DFT results

triclinic Bi24RhSb7S48 (space group P1); r²SCAN+rVV10; K0: 25 GPa
BaRh3Pb2 (space group P6/mmm); r2SCAN; K0: 103 GPa
orthorhombic CsGaP (space group Immm); r²SCAN+rVV10; K0: 25 GPa
rhombohedral La2SI2 (space group R-3m); r²SCAN+rVV10; K0: 28 GPa
V7Os (space group I4/mmm); r2SCAN; K0: 217 GPa
realgar (tetraarsenic tetrasulfide) (space group P21/c); r²SCAN+rVV10; K0: 13 GPa [measured: bulk modulus = 10.5 GPa (single crystal, hydrostatic single-crystal X-ray diffraction to 5.4 GPa)]
orthorhombic Pr3Cu2Al3 (space group Cmcm); r2SCAN; K0: 59 GPa
tetragonal LiGa3As2Te2 (space group P-4m2); r2SCAN; K0: 46 GPa
hexagonal GdIrIn (space group P-62m); r²SCAN+rVV10; K0: 121 GPa
monoclinic TiCu3Al (space group P21/m); r2SCAN; K0: 137 GPa
monoclinic Hf2Zr2C3 (space group C2/m); r2SCAN; K0: 185 GPa
Y3Fe2Ga3O12 (space group Ia-3d); r2SCAN; K0: 171 GPa
1:2 ordered perovskite barium magnesium tantalate; r2SCAN; K0: 146 GPa
kesterite Cu2CdSnSe4 (space group I-4); r²SCAN+rVV10; K0: 63 GPa
K2NiF4-type dicalcium silicate; r2SCAN; K0: 172 GPa [measured: Ca2SiO4 (P21/c): bulk modulus = 103 GPa (powder)]
rhombohedral Mg8FeIr7F48 (space group R-3); r2SCAN; K0: 30 GPa
Cu2ZnSiSe3S (space group Cm); r2SCAN; K0: 76 GPa
Ru16AgSi15 (space group Fm-3m); r2SCAN; K0: 273 GPa
tetragonal ScMoGe (space group I4/mmm); r2SCAN; K0: 136 GPa
monoclinic AgCuSnTe3 (space group Cc); r²SCAN+rVV10; K0: 49 GPa
sillimanite (Al2SiO5) (space group Pnma); r2SCAN; K0: 174 GPa [measured: bulk modulus = 166 GPa (sillimanite)]
tetragonal LiGe (space group I41/a); r²SCAN+rVV10; K0: 46 GPa
triclinic Y6Bi17CrO36 (space group P1); r2SCAN; K0: 52 GPa
Mg2HfIn3 (space group Cmmm); r²SCAN+rVV10; K0: 73 GPa